Formula; Space group; Theory; Volume [Å3/atom]; experiment
CsNaCdTe2; I-4m2; DFT-r2SCAN; 36.9; -
NaFeNbO4; Cm; r²SCAN+U; 13.8; -
TiSe2; P-3m1; DFT-PBE; 24.4; volume 21.60 Å³/atom (diffraction)
FeZn; P4/mmm; DFT-r2SCAN; 12.5; -